Simulation summary

Sn2GeSiO8 [I-4] by DFT (PBEsol) (remark: doubtful) -> reciprocal of the direction-averaged inverse hole effective mass 8.422 m_0
high tridymite (SiO2), -1.6% isotropic strain within the (10-10) plane by HSE06@PBE -> calculated bandgap energy 7.19 eV; vs experiment: unstrained SiO2 (phase not stated): band gap 9.0 eV (indirect)
BaB6 [Pm-3m], -1.2% biaxial strain in the (110) plane by PET-OMAD-S+D3(BJ) (machine-learned potential) -> atomic volume 10.5 Å3/atom; vs experiment: unstrained BaB6 (Pm-3m): volume 11.11 Å³/atom (diffraction)
cubic CrIr3 [Pm-3m] by DFT (LDA) -> lowest zone-center optical phonon frequency (negative if imaginary) 125.8 1/cm
trigonal Sn3S2Se [P-3m1] by DFT (LDA) -> elastic constant C44 56.23 GPa, ν_VRH 0.264, longitudinal sound velocity vl (polycrystalline) 4.417 km s⁻¹, polycrystalline shear wave velocity 2.500 km s⁻¹, Debye temperature from elastic constants 285.1 K
trigonal HgTe [P3221], +0.75% isotropic strain within the (0001) plane by DFT (r2SCAN) -> calculated direct gap Eg,dir 1.174 eV; vs experiment: unstrained HgTe (F-43m): band gap 0.0 eV (300 K)
trigonal ordered WS0.75Se1.25 [P3m1], -1% isotropic strain within the (0001) plane by r2SCAN+D3(BJ) -> calculated direct gap Eg,dir 1.227 eV
Sc3YIn2Ga3As9 [P31m] by MACE-MPA-0 (machine-learned potential) -> Hill shear modulus 25.69 GPa, modulus of elasticity (Hill average) 68.90 GPa, elastic constant C11 105.0 GPa, elastic constant C12 50.70 GPa, elastic constant C13 56.86 GPa, elastic constant C33 113.4 GPa
tetragonal HfCoNiSi2 [I-4m2], +1.5% biaxial (100) strain at constant perpendicular cell length by DFT (PBEsol) -> mean NN distance 2.376 Å, shortest Co–neighbor distance in the first coordination shell 2.251 Å, distance from Co to its farthest first-shell neighbor 2.258 Å
tetragonal WReO6 [P4/mmm], under an applied pressure of 12 GPa by PET-OMat-S (machine-learned potential) -> atomic volume 13.4 Å3/atom
KBr [Pm-3m] by r2SCAN0 -> calculated direct gap Eg,dir 6.826 eV; vs experiment: KBr (rock salt, Fm-3m): band gap 7.4 eV (mostly low-temperature values)
Ge2Si [Fm-3m], on the lattice of Pt2Si by SevenNet-l3i5 (machine-learned potential) -> elastic constant C11 192.3 GPa, elastic constant C12 211.9 GPa, elastic constant C44 -64.12 GPa